formula	symmetry	system	method	remark	workfunction [eV]	lab value
orthorhombic ordered TiSe<sub>0.5</sub>S<sub>0.5</sub>	Imm2, No. 44	(100)-oriented surface, 10.0 Å thick film	DFT (PBE)	-	3.7	-
tetragonal PtNiGeSi	P4mm, No. 99	(110)-oriented surface, 7.0 Å thick film	DFT (PBE)	-	4.8	-
Pr2O2Se	P-3m1	(11-20) surface, 3.9 Å film	DFT (PBEsol)	-	2.9	-
orthorhombic RhIrO<sub>4</sub>	Cmmm, No. 65	(010)-oriented surface, 12.7 Å thick film	DFT (PBE)	-	6.1	-
Y<sub>2</sub>Se<sub>3</sub> (yttrium sesquiselenide)	-	neutral yttrium vacancy in a sheet, supercell size: 35 atoms	DFT (PBE)	doubtful	6.5	-
rhombohedral Ba<sub>2</sub>N (dibarium nitride)	R-3m, No. 166	(11-20)-oriented surface, 9.9 Å thick film	rev-vdW-DF2	-	2.4	-
delta-WN	P-6m2	(11-20) surface, 7.1 Å film	DFT (r2SCAN)	-	4.5	WN (phase not stated): work function 5 eV
ZrN (zirconium mononitride)	-	thin film exposing the (10-10) face, slab thickness of about 8 Å	DFT (PBE)	-	3.9	-
CaF2-type nickel disilicide	-	(111)-oriented surface, 6.3 Å thick film	DFT (PBE)	-	4.6	NiSi2 (Fm-3m): work function 5.03 eV
Li5Mg	P-6m2	(11-20) surface, 4.6 Å film	DFT (PBEsol)	-	3.0	-
orthorhombic TiGeSi	F222, No. 22	(110)-oriented surface, 8.5 Å thick film	DFT (PBE)	-	4.0	-
hexagonal NbSSe	P6<sub>3</sub>mc, No. 186	two-dimensional structure, 1 layer thick	MS2	doubtful	6.0	-
tetragonal tungsten disilicide	-	(001)-oriented surface, 15.7 Å thick film	DFT (PBE)	-	4.5	WSi2 (I4/mmm): work function 4.62 eV
costibite cobalt antimony sulfide	Pmn2<sub>1</sub>, No. 31	(100)-oriented surface, 9.1 Å thick film	DFT (r2SCAN)	-	4.9	-
orthorhombic PtNiZn<sub>2</sub>	Pmmm, No. 47	(110)-oriented surface, 6.4 Å thick film	DFT (PBEsol)	-	5.0	-
rhombohedral CSi<sub>3</sub>	R3m, No. 160	(11-20)-oriented surface, 10.2 Å thick film	DFT (PBE)	-	4.7	-
InTe (indium monotelluride)	-	thin film exposing the (001) face, slab thickness of about 9 Å	DFT (r2SCAN)	-	4.6	-
CuSnO2	P4mm	sheet, 3 layers	PBE+D3	doubtful: the k-mesh, or the interpolation on it, may be too coarse	5.0	-
orthorhombic TiMo<sub>3</sub>CN	Imm2, No. 44	(010)-oriented surface, 4.2 Å thick film	DFT (PBE)	-	3.7	-
cubic NbC (niobium monocarbide)	F-43m, No. 216	(110)-oriented surface, 5.1 Å thick film	rev-vdW-DF2	-	4.2	NbC (Fm-3m): work function 4.1 eV
tetragonal ThRhSi<sub>3</sub>	I4mm, No. 107	(100)-oriented surface, 8.5 Å thick film	r²SCAN+SOC	-	3.9	-
C40 niobium disilicide	P6<sub>2</sub>22, No. 180	(0001)-oriented surface, 4.4 Å thick film	DFT (PBE)	-	4.5	NbSi2 (P6222): work function 4.18 eV (298 K)
orthorhombic CuIn<sub>4</sub>	Ccce, No. 68	(110)-oriented surface, 8.2 Å thick film	DFT (r2SCAN)	-	4.0	-
PdSi	-	(100) film, about 11 Å thick	DFT (PBEsol)	-	4.9	-
hcp Zn	P63/mmc	(0001) surface, 9.9 Å film	DFT (PBEsol)	-	4.4	work function 4.4 eV (single crystal, (0001) face, photoemission)
BeOs<sub>2</sub>Si	-	thin film exposing the (110) face, ≈8-Å-thick layer with the outermost Be substituted by Cd, indices in the ordered crystal's lattice basis	DFT (PBE)	-	4.4	-
orthorhombic ordered Zr<sub>0.5</sub>Ti<sub>0.5</sub>Si	Pmc2<sub>1</sub>, No. 26	(010)-oriented surface, 10.3 Å thick film	DFT (LDA)	-	3.7	-
Al3Ni	Pm-3m	(111) surface, 8.9 Å film	DFT (PBE)	-	4.1	-
Sr (strontium)	-	thin film exposing the (311) face, ~8 Å thick, outermost Sr replaced by Pb	hybrid DFT (HSE06)	doubtful: the step to a band edge, which was taken from another method's bands, may not hold here	2.7	-
L21 Co<sub>2</sub>CrSi	-	(110)-oriented surface, 6.0 Å thick film	DFT (PBE)	-	4.7	-
rhombohedral ZrSiC<sub>2</sub>	R3m, No. 160	(11-20)-oriented surface, 4.9 Å thick film	DFT (LDA)	-	3.9	-
monoclinic Ni<sub>2</sub>Cu<sub>3</sub>	C2/m, No. 12	(001)-oriented surface, 12.0 Å thick film	r²SCAN+rVV10	-	4.6	-